DFT results

Co2Cu5Ni5 in C2/m by PET-OMat-S (machine-learned potential) → volume 11 Å³ per atom
MoSi3Ti4 in Cmmm, pressure: 2 GPa by PET-OMAD-S (machine-learned potential) → volume 14 Å³ per atom
HfInPd2 in P4/mmm by OFR2 → volume 17 Å³ per atom
hcp Pt in P63/mmc by CHGNet 0.3.0 (machine-learned potential) → volume 16 Å³ per atom [experimental value: Pt (Fm-3m): volume 15.09 Å³/atom (diffraction)]
In4PdPt3 in Im-3m, +1.5% uniaxial strain parallel to [110] by CHGNet 0.3.0 (machine-learned potential) → volume 18 Å³ per atom
ordered Y2Sn0.5Si0.5S in I-4m2 by MS-PBEl → volume 25 Å³ per atom
Hg3Pb2SSe4 in R3m by BEEF-vdW (remark: doubtful: the cells may differ in a second way, such as a distortion that only some of them made, so their differences needn't come from the stated change) → volume 31 Å³ per atom
CuFeO3SSr2 in P4/nmm by MACE-MPA-0 (machine-learned potential) → volume 15 Å³ per atom
PtC2O4 in P21/c by r2SCAN+rVV10 → volume 12 Å³ per atom
IrRhSi2 in P21/m, (010) in-plane biaxial strain of -0.5% by SevenNet-l3i5 (machine-learned potential) → volume 14 Å³ per atom
TaSn3S7Te in P3m1 by rev-vdW-DF2 → volume 22 Å³ per atom
F2HNa in R-3m by r2SCAN → volume 11 Å³ per atom [experimental value: volume 11.98 Å³/atom (diffraction)]
Mn2V2W in R-3m by PBEsol → volume 12 Å³ per atom
B12Zr in Fm-3m, (111) in-plane biaxial strain of +2.4% by CHGNet 0.3.0 (machine-learned potential) → volume 8 Å³ per atom [experimental value: unstrained B12Zr (Fm-3m): volume 7.81 Å³/atom (140 K, diffraction)]
B2SSbZr4 in P-6m2 by SevenNet-l3i5 (machine-learned potential) → volume 18 Å³ per atom
ordered Ag2Al0.5Ga0.5 in Pmc21 by PBEsol → volume 16 Å³ per atom
Au2CuSn in R3m by HSE06 → volume 19 Å³ per atom
Au7PtTi in Imm2 by EAM (force field) (remark: doubtful: it relaxed to a cell whose proportions differ from the given one's by over 8%) → volume 17 Å³ per atom
Au3Ge in Imm2 by r2SCAN → volume 19 Å³ per atom
ordered In0.2Ga0.8As0.2P0.2Sb0.6 in P1 by r2SCAN → volume 27 Å³ per atom
CHf2Mg2 in R-3m by PET-MAD-S 1.6 (machine-learned potential) → volume 20 Å³ per atom
ordered Sn0.1875Ge0.4375Si0.375 in R3m by MACE-MPA-0 (machine-learned potential) → volume 24 Å³ per atom
ordered Al2Zr0.5Hf0.5O5 in Amm2 by SevenNet-l3i5 (machine-learned potential) → volume 11 Å³ per atom
HfNb2O9Pb3 in P-3m1 by GAM → volume 14 Å³ per atom
cinnabar HgTe by LAK → volume 38 Å³ per atom [experimental value: HgTe (F-43m): volume 33.85 Å³/atom (diffraction)]
RuPd5 in C2/m, -0.8% uniaxial strain along [100] by r2SCAN → volume 15 Å³ per atom
CdCo3O4 in R-3m by PBEsol → volume 10 Å³ per atom
Mo2ReSSe5 in Cm, at 2 GPa by rev-vdW-DF2 → volume 19 Å³ per atom
Pd3Rh2 in R-3m, pressure: 2 GPa by PET-MAD-S 1.6 (machine-learned potential) → volume 14 Å³ per atom
GdRbSSe in P2/m by r2SCAN → volume 30 Å³ per atom
AgNb2 in P4/nmm by optPBE-vdW → volume 18 Å³ per atom
ordered TiCoSi0.5Ge0.5 in Pmc21, Pmc21 ordered phase, 67% dissimilar pairs by PBEsol → volume 13 Å³ per atom